Mg2CdZn2O5 (space group R3m, no. 160), -3% uniaxial strain along [0001]
functional: DFT-PBEsol
average electron effective mass: 0.19 m0

KLaZr2O6 (space group I-42m, no. 121)
functional: DFT (LDA)
remark: doubtful: it includes the strain energy of another functional's geometry
enthalpy of formation: -3.5 eV per atom

Mo3IrPt2Si3 (space group P3m1, no. 156)
functional: DFT-PBE
crystallographic density Dx: 10.35 g cm⁻³
⟨dNN⟩: 2.505 Å
a-axis length: 4.063 Å
unit-cell edge length c: 10.71 Å
average Ir-site bond length (8 nearest neighbors): 2.512 Å

ordered Al1.5In0.5O3 (space group R3, no. 146)
functional: DFT-PBEsol
average electron effective mass: 0.36 m0

VCr2N3 (space group R32)
functional: TPSS
density of states within about 0.2 eV of the Fermi energy: 0.714 states/eV per atom

B2 YZn (space group Pm-3m, no. 221)
functional: rSCAN
mean atomic volume: 23 A^3/atom
observed: volume = 22.56 Å³/atom (diffraction)

ordered GaTe0.5Se0.5 (space group P-6m2, no. 187)
functional: r2SCAN+rVV10
calculated direct band gap: 0.514 eV
observed: GaTe0.5Se0.5 (alloy, monoclinic, C2/m): band gap = 1.8 eV (nanostructure, photoluminescence)

alpha-lead(II) oxide, -1% biaxial strain in the (001) plane
functional: DFT (LDA)
strain-induced change in total energy: 1.636 meV atom⁻¹
average in-plane stress (σxx + σyy)/2 (tensile > 0): -1.352 GPa

HgBi2O6 (space group P42/mnm, no. 136)
functional: DFT-PBE
remark: doubtful
enthalpy of formation: -0.6 eV per atom

YTi2Sn2Sb (space group P4mm, no. 99), at 2 GPa
functional: AM05
density of states within about 0.2 eV of the Fermi energy: 0.907 states/eV per atom

manganese chloride (space group R-3m, no. 166), on the lattice of CoCl2
functional: PBE+U
largest on-site spin moment: 4.648 μB

Ag4PdCuSn2 (space group Pm), +1.5% biaxial strain in the (001) plane, other dimensions held
functional: DFT-PBEsol
density of states within about 0.2 eV of the Fermi energy: 0.307 states/eV per atom
strain-induced change in total energy: 5.806 meV atom⁻¹
average in-plane stress (σxx + σyy)/2 (tensile > 0): 3.489 GPa

As4S4TeSe (space group Imm2), +3% uniaxial strain along [100]
functional: HSE06@PBE
calculated band gap Eg: 2.1 eV

ordered Ta0.25Nb0.75C (space group Pmmm, no. 47), +3% uniaxial strain along [001]
functional: DFT-r2SCAN
density of states within about 0.2 eV of the Fermi energy: 0.336 states/eV per atom
strain-induced change in total energy: 13.63 meV atom⁻¹
uniaxial stress σ (positive in tension): 13.00 GPa

manganese niobate (space group P42/mnm, no. 136), -0.8% uniaxial strain along [110]
functional: DFT-PBEsol
magnetic moment per atom: 0.6 μB per atom

SrZrV2O8 (space group C2/m, no. 12)
functional: DFT-r2SCAN
magnetic moment per atom: 0.0 μB per atom

AuAlF4 (space group Cmmm, no. 65), on the lattice of AgAlF4
functional: DFT-PBEsol
minimum optical phonon frequency ω_min at the Γ point (imaginary modes negative): -82.16 cm^-1

RuCo3Si4 (space group R3, no. 146)
functional: DFT (LDA)
remark: doubtful: it includes the strain energy of another functional's geometry
enthalpy of formation: -0.7 eV per atom

InAuO (space group Cmme, no. 67), at 12 GPa
functional: DFT-r2SCAN
density of states within about 0.2 eV of the Fermi energy: 0.124 states/eV per atom

W2Mo5 (space group C2/m), -1% uniaxial strain along [001]
functional: SevenNet-l3i5 (machine-learned potential)
strain-induced change in total energy: 0.780 meV atom⁻¹
uniaxial stress σ (positive in tension): -1.559 GPa

Ti3AlB2 (space group P63/mmc, no. 194), on the lattice of Ti3AlC2
functional: optB88-vdW
density of states within about 0.4 eV of the Fermi energy: 0.670 states/eV per atom

Sc4AlInN6 (space group Pm)
functional: DFT-r2SCAN
calculated direct band gap: 1.288 eV

PbHgTe2 (space group P4/mmm, no. 123)
functional: MACE-MPA-0 (machine-learned potential)
GH: 13.62 GPa
VRH Young's modulus: 36.15 GPa
elastic stiffness constant C11: 55.11 GPa
elastic stiffness constant C12: 32.84 GPa
elastic stiffness constant C13: 20.59 GPa
elastic stiffness constant C33: 55.74 GPa

Hf2TaC3 (space group P-3m1, no. 164)
functional: DFT-PBEsol
crystallographic density Dx: 13.53 g cm⁻³
⟨dNN⟩: 2.260 Å
a-axis length: 3.212 Å
unit-cell edge length c: 7.886 Å
average Ta-site bond length (6 nearest neighbors): 2.239 Å